Calculated properties

At the HSE06+D3 level, ZrSe2 (zirconium selenide) (P-3m1, No. 164) shows a magnetic moment of 0.00 Bohr magnetons per atom.
According to DFT (r2SCAN), LaPtSi2 (lanthanum platinum silicide) (Cmcm, No. 63) has a shear modulus of elasticity of 65 GPa and an elastic modulus of 166 GPa.
According to a photodiode's simulation (drift-diffusion, with HSE06's gap and AMSET on r2SCAN's bands), α-quartz-type BAsO4 (remark: for evenly absorbed light, since the calculation absorbs none) has a bandwidth (BW) as a photodiode of 3.23 GHz and a saturation photocurrent per unit area of 970.9 A/cm².
According to DFT (r2SCAN), Ti2CrB2 (P4/mbm) has a ρ_calc of 5.23 g/cm3, a signed distance to the hull of all other phases (positive above) of 42 meV per atom, a cohesive energy of 5.72 eV atom⁻¹ and a DOS at the Fermi level of 0.41 per eV per atom.
At the r2SCAN+rVV10 level, Cu2ZnSiSe2S2 (C2, No. 5) shows an E_f of -0.57 eV atom⁻¹.
According to r2SCAN+rVV10, MgSb4Se7(001) (C2/m, No. 12) has a surface energy σ of 0.23 J/m^2.
At the hybrid DFT (HSE06) level, Cs2Zn3S4 (cesium zinc sulfide) (Ibam, No. 72) shows a computed electronic band gap of 3.99 eV.
At the r2SCANh level, Hg2CdTe2Se (Imm2) shows a V/N of 33.0 Å3/atom.
According to DFT (PBEsol), the Mg-Pd-Bi compound Mg3Pd4Bi (R-3m, No. 166) (wavelength: 633, thickness: 10) has a b* of 4, a C* value in CIELAB colour space of 5, a total solar absorptance of a smooth, flat surface of 36 %, a visible light transmittance of a film 10 nm thick of 34 %, a hyperbolic window width ΔE of 0.00 eV and a reflectance difference between polarizations at 633 nm of 3 points.
At the HSE06+D3 level, Tl2SeS (Fmmm) shows a magnetic moment of 0.00 Bohr magnetons per atom.
According to DFT (r2SCAN), Hf3CAs(011) (Cmcm, No. 63) has a workfunction of 3.65 eV.
At the hybrid DFT (HSE06) level, NaLuO2 (R-3m) shows a κL along a at 300 K (HSE06, BTE) of 12.72 W/(m·K), a κL along b at 300 K (BTE, HSE06) of 12.72 W/(m·K), a lattice thermal conductivity along the c axis at 300 K (BTE, HSE06) of 4.36 W/(m·K), a Λ50 at 300 K (phonon BTE, HSE06) of 32.4 nm, an average isotopically pure lattice thermal conductivity at 300 K (BTE, HSE06) of 9.93 W/(m·K) and a fractional four-phonon scattering rate Γ4/Γ_tot of heat-carrying phonons at 300 K from the HSE06 Boltzmann transport equation (BTE) of 8.6 %.
At the DFT (r2SCAN) level, the (301) surface of tetragonal Mo5Si3 (I4/mcm) shows a workfunction of 4.42 eV.
At the Boltzmann equation in r2SCAN level, chalcopyrite AgGaSe2 (I-42d, No. 122) shows a r2SCAN BTE coherent share of κ_lat at 300 K of 15.40 %, a κph anisotropy ratio (max/min, 300 K, r2SCAN-BTE) of 1.14, a lattice thermal conductivity along the least conductive direction at 300 K (BTE, r2SCAN) of 0.73 W/(m·K), an average phonon broadening relative to mode frequency at 300 K from the BTE with the r2SCAN functional of 5.09 % and a r2SCAN direction-averaged lattice thermal conductivity κL at 300 K of 0.802 W/(m·K). In experiments on it, the thermal conductivity is 1 W/(m K) (295 K).
At the Eliashberg theory (on r2SCAN's linear response, with PBEsol's spin-orbit correction) level, the Y-Ta-Ru compound YTa2Ru3 (P-3m1, No. 164) (spin-orbit: if heavy) shows a coherence length ξ of the defect-free superconductor from r2SCAN, with any correction for spin-orbit interaction of 86 nm, a spread of the SC gap Δ(k) over the FS (r2SCAN, incl. any SOC correction) of 100 % and a λ × mean-squared phonon energy from r2SCAN (SOC correction included, if any) of 146 meV².
At the G0W0 with spin-orbit coupling level, Sr2Nb2O7 (strontium niobium oxide) (P-1, No. 2) shows a computed electronic band gap of 5.63 eV. Experiment gives Sr2Nb2O7 (Cmc21) an optical gap of 3.87 eV (at an unstated temperature, by diffuse reflectance, on a powder).
According to DFT (r2SCAN), CdZn2Te3 (cadmium zinc telluride) (Imm2, No. 44) (temperature: 300) has a lattice thermal conductivity along the c axis at 300 K (BTE, r2SCAN) of 6.80 W/(m·K).
According to rev-vdW-DF2, Nb2C (niobium carbide) (P-3m1, No. 164) has a ρ_calc of 7.81 g/cm3, a signed distance to the hull of all other phases (positive above) of 15 meV per atom and a DOS at the Fermi level of 0.41 per eV per atom. As measured, it has a density of 7.85 g/cm³ (Mo2C type, x-ray).
At the DFT (r2SCAN) level, VO2(B) shows a V/N of 11.3 Å3/atom. In the lab, VO2 (C2/m) shows a volume of 11.42 Å³/atom (diffraction).
According to DFT (r2SCAN), spinel MgIn2O4 (Fd-3m) has an electronic dielectric permittivity εel (r2SCAN meta-GGA) of 3.66.
At the r2SCAN+rVV10 level, Ca2AgGaTe4 (calcium silver gallium telluride) (I-42m, No. 121) shows an E_f of -0.89 eV atom⁻¹.
According to Boltzmann equation in r2SCAN+U, AlMoO3 (aluminum molybdenum oxide) (P21/m, No. 11) has an off-diagonal share of the phonon thermal conductivity at 300 K in an r2SCAN+U BTE calculation of 0.71 % and a mean relative phonon linewidth at 300 K (r2SCAN+U) of 0.9 %.
According to DFT (r2SCAN), Ga2TeS2 (I41md, No. 109) has a ρ_calc of 4.22 g/cm3, a signed distance to the hull of all other phases (positive above) of -22 meV per atom and a cohesive energy of 3.47 eV atom⁻¹.
At the r2SCANh level, CuGaSnS4 (copper gallium tin sulfide) (I-4, No. 82) shows an E_f of -0.61 eV atom⁻¹.
At the a calculation of effective masses (r2SCAN on HSE06's structure, without spin-orbit coupling) level, Mg3SeS2 (Cc) shows a conduction-band density of states effective mass of 0.26 mₑ, a hole density-of-states effective mass of 4.41 mₑ, an average effective mass of holes of 1.77 mₑ, a minimum energy separation to the next conduction band for states near the CBM of 1.47 eV, an electron effective mass in the lightest direction of 0.26 mₑ and a largest principal value of the conduction-band effective mass tensor of 0.26 mₑ.
According to DFT (r2SCAN), Th4GeAs3 (Cmmm, No. 65) has a r2SCAN electron-phonon resistivity at 300 K in the lowest-resistivity direction of 18.29 uOhm cm, a ρ_max/ρ_min over crystal directions in r2SCAN of 1.04, an electron-phonon resistivity at 77 K in the Ziman approximation of 3.39 uOhm cm, a phonon-limited (1/ρ)(dρ/dT) at T = 300 K from r2SCAN of 0.352 % per K, a τ_Drude (300 K, r2SCAN) of 12.7 fs and an intraband plasma energy at the r2SCAN level of 4.56 eV.
At the r2SCAN, intrinsic part, bands filled at 300 K level, Lu3Ru2Ge3 (Cmcm) shows a r2SCAN spin Hall conductivity with spin polarization parallel to the spin current of 66 ħ/e S/cm and a σSH (r2SCAN) of 7 ħ/e S/cm.
According to r2SCANh, Ba3SnN (barium tin nitride) (P21/c, No. 14) has a V/N of 33.8 Å3/atom.
At the DFT (r2SCAN) level, sigma-phase Ta2Al(001) shows a workfunction of 4.06 eV.
According to hybrid DFT (HSE06), AuSiP (R3m) has a computed direct band gap of 1.61 eV.
At the DFT (PBEsol) level, Zr4TaC4 (I4/m) shows an E_f of -0.81 eV atom⁻¹.
According to G0W0@r2SCAN, BiGe4Te5 (Immm) has a band narrowing at EF from r2SCAN to G0W0 of -4 %, a G0W0 occupied bandwidth (r2SCAN starting point) of 9.41 eV and a Z(EF) from r2SCAN-based G0W0 of 0.742.